Calculated properties

Crystal & Symmetry & Theory & Result & observed \\
\hline
LiAl(CN2)2 & I-42d & DFT (r2SCAN) & electronic permittivity 2.85 & - \\
HoTiTaO6 & Pna21 & DFT (r2SCAN) & electronic permittivity 5.15; lowest optical vibration at Γ 62 cm⁻¹; highest vibration at Γ, with the longitudinal shift 860 cm⁻¹; mean frequency of the polar vibrations 170 cm⁻¹ & - \\
NaMgP & P4/nmm & DFT (r2SCAN) & electronic permittivity 5.92; lowest optical vibration at Γ 84 cm⁻¹; highest vibration at Γ, with the longitudinal shift 386 cm⁻¹; polar coupling factor 1/ε∞ − 1/ε0 0.1062 & - \\
TlSbO3 & P-31c & DFT (r2SCAN) & electronic permittivity 3.97; lowest optical vibration 18 cm⁻¹; highest vibration at Γ, with the longitudinal shift 660 cm⁻¹ & - \\
Na2AlBS4 & C2/c & DFT (r2SCAN) & electronic permittivity 4.18 & - \\
hafnium trisulfide & P2_1/m & DFT (r2SCAN) & electronic permittivity 6.80 & - \\
NaOH & Cm & DFT (r2SCAN) & electronic permittivity 2.26; lowest optical vibration at Γ 115 cm⁻¹; highest vibration at Γ, with the longitudinal shift 3772 cm⁻¹; mean frequency of the polar vibrations 187 cm⁻¹ & - \\
ZnAu(CN)3 & Aem2 & DFT (r2SCAN) & electronic permittivity 2.81; lowest optical vibration at Γ -21 cm⁻¹; highest vibration at Γ, with the longitudinal shift 2285 cm⁻¹ & - \\
α-cristobalite gallium orthophosphate & - & DFT (r2SCAN) & electronic permittivity 2.46; lowest optical vibration 65 cm⁻¹; highest vibration at Γ, with the longitudinal shift 1209 cm⁻¹; polar coupling factor 1/ε∞ − 1/ε0 0.195 & GaPO4 (P3121): electronic permittivity = 2.57 (optical) \\
KLi5Sb2 & R-3m & DFT (r2SCAN) & electronic permittivity 7.32; lowest optical vibration at Γ 59 cm⁻¹; highest vibration at Γ, with the longitudinal shift 427 cm⁻¹; mean frequency of the polar vibrations 117 cm⁻¹ & - \\
BaHfSe3 & Pnma & DFT (r2SCAN) & electronic permittivity 9.11 & - \\
K2PtS2 & Immm & DFT (r2SCAN) & electronic permittivity 5.02 & - \\
RbNaCuI3 & Cmcm & DFT (r2SCAN) & electronic permittivity 3.64 & - \\
rhombohedral CsGeBr3 & R3m & DFT (r2SCAN) & electronic permittivity 5.07 & - \\
Ba2LuCuO4 & P4/mmm & DFT (r2SCAN) & electronic permittivity 4.26; lowest optical vibration at Γ 52 cm⁻¹; highest vibration at Γ, with the longitudinal shift 741 cm⁻¹; mean frequency of the polar vibrations 78 cm⁻¹ & - \\
scheelite-type scandium vanadate & I4_1/a & DFT (r2SCAN) & electronic permittivity 5.53; lowest optical vibration 185 cm⁻¹; highest vibration at Γ, with the longitudinal shift 914 cm⁻¹; width of negative permittivity between 770 and 1250 cm⁻¹ 88 cm⁻¹ & - \\
RbVB2O6 & Pmn2_1 & DFT (r2SCAN) & electronic permittivity 3.38; lowest optical vibration at Γ 16 cm⁻¹; highest vibration at Γ, with the longitudinal shift 1525 cm⁻¹ & - \\
LiCaP & Pnma & DFT (r2SCAN) & electronic permittivity 7.30 & - \\
Ra2PdZrO6 & R-3m & DFT (r2SCAN) & electronic permittivity 5.47; lowest optical vibration 68 cm⁻¹; highest vibration at Γ, with the longitudinal shift 728 cm⁻¹; largest principal refractive index 2.46; largest principal Born charge of Zr 9.51 e & - \\
Na2CuSbS4 & I-42m & DFT (r2SCAN) & electronic permittivity 7.03; lowest optical vibration 47 cm⁻¹; highest vibration at Γ, with the longitudinal shift 395 cm⁻¹; frequency of Na in step with its own copies 113 cm⁻¹ & - \\
lithium aluminum oxide & P4/nmm & DFT (r2SCAN) & electronic permittivity 2.65 & - \\
aluminium tantalate & C2/m & DFT (r2SCAN) & electronic permittivity 3.65 & - \\
La2AsO4(N3) & C2/m & DFT (r2SCAN) & electronic permittivity 3.53 & - \\
Li4ScSeBr5 & C2/m & DFT (r2SCAN) & electronic permittivity 3.99; lowest optical vibration 61 cm⁻¹; highest vibration at Γ, with the longitudinal shift 339 cm⁻¹; largest principal refractive index 2.14; largest principal Born charge of Sc 5.71 e & - \\
WP2H & R-3m & DFT (r2SCAN) & electronic permittivity 16.12 & - \\
KYHgTe3 & Cmcm & DFT (r2SCAN) & electronic permittivity 7.22 & - \\
demicheleite-(I) (bismuth sulfide iodide) & - & DFT (r2SCAN) & electronic permittivity 8.69 & - \\
Lu(SeO3)F & P2_1/m & DFT (r2SCAN) & electronic permittivity 2.90; lowest optical vibration at Γ 47 cm⁻¹; highest vibration at Γ, with the longitudinal shift 907 cm⁻¹ & - \\
NaCdF3 & Pnma & DFT (r2SCAN) & electronic permittivity 2.23; lowest optical vibration at Γ -77 cm⁻¹; highest vibration at Γ, with the longitudinal shift 472 cm⁻¹ & - \\
LiBI4 & I-4 & DFT (r2SCAN) & electronic permittivity 3.72 & - \\
scandium(III) selenide & R-3 & DFT (r2SCAN) & electronic permittivity 8.58; lowest optical vibration 49 cm⁻¹; highest vibration at Γ, with the longitudinal shift 338 cm⁻¹; largest principal Born charge of Sc 7.24 e; largest principal refractive index 2.95 & - \\
Na4SnO3 & Cc & DFT (r2SCAN) & electronic permittivity 3.49; lowest optical vibration 82 cm⁻¹; highest vibration at Γ, with the longitudinal shift 611 cm⁻¹; frequency of Na in step with its own copies 207 cm⁻¹ & - \\